We ran r2SCAN+rVV10 on AlBN<sub>2</sub> (Pmm2) (at 2 gigapascals) and found that its a-axis length is 2.746 Å, its lattice parameter b is 5.988 Å, its unit cell dimension c is 4.987 Å, its density ρ is 2.666 g/cm^3, its mean nearest-neighbor separation is 1.531 Å and its minimum first-shell distance around Al is 1.723 Å.

When Cu<sub>9</sub>In<sub>2</sub>Ge (P4/mmm) (-1% equibiaxial strain in (110)) is calculated with DFT (r2SCAN), the a-axis length is 3.769 Å, the unit cell dimension c is 11.13 Å, the density ρ is 9.182 g/cm^3, the mean nearest-neighbor separation is 2.598 Å, the minimum first-shell distance around In is 2.640 Å and the longest In–X distance (X = first-shell neighbor) is 2.702 Å.

When C2H7N3O2 (P-1) (at 2 GPa) is calculated with HSE06+D3, the a-axis length is 4.137 Å, the lattice parameter b is 6.195 Å, the unit cell dimension c is 8.275 Å, the density ρ is 1.725 g/cm^3, the mean nearest-neighbor separation is 1.123 Å and the minimum first-shell distance around N is 1.028 Å. Experimentally, C2H7N3O2 (P-1) has a = 4.345, b = 6.295, c = 8.543 Å (single crystal, 293 K, single-crystal X-ray diffraction, on the paper's own axes).

We ran DFT (r2SCAN) on Ba<sub>4</sub>NiAgO<sub>8</sub> (Cmmm) and found that its a-axis length is 5.753 Å, its lattice parameter b is 13.01 Å, its unit cell dimension c is 5.751 Å, its density ρ is 6.510 g/cm^3, its mean nearest-neighbor separation is 2.163 Å and its minimum first-shell distance around Ba is 2.633 Å.

We ran DFT (r2SCAN) on Sr<sub>2</sub>RhAl (R3m) and found that its a-axis length is 4.283 Å, its unit cell dimension c is 25.14 Å, its density ρ is 3.807 g/cm^3 and its mean nearest-neighbor separation is 2.884 Å.

We ran hybrid DFT (HSE06) on MgIn<sub>2</sub>SnAs<sub>4</sub> (Fmm2) and found that its a-axis length is 8.618 Å, its lattice parameter b is 8.620 Å, its unit cell dimension c is 12.06 Å, its density ρ is 4.986 g/cm^3 and its mean nearest-neighbor separation is 2.622 Å.

When Zn<sub>2</sub>SeO (P-4m2) is calculated with hybrid DFT (HSE06), the a-axis length is 3.728 Å, the unit cell dimension c is 9.577 Å, the density ρ is 5.633 g/cm^3 and the mean nearest-neighbor separation is 2.184 Å.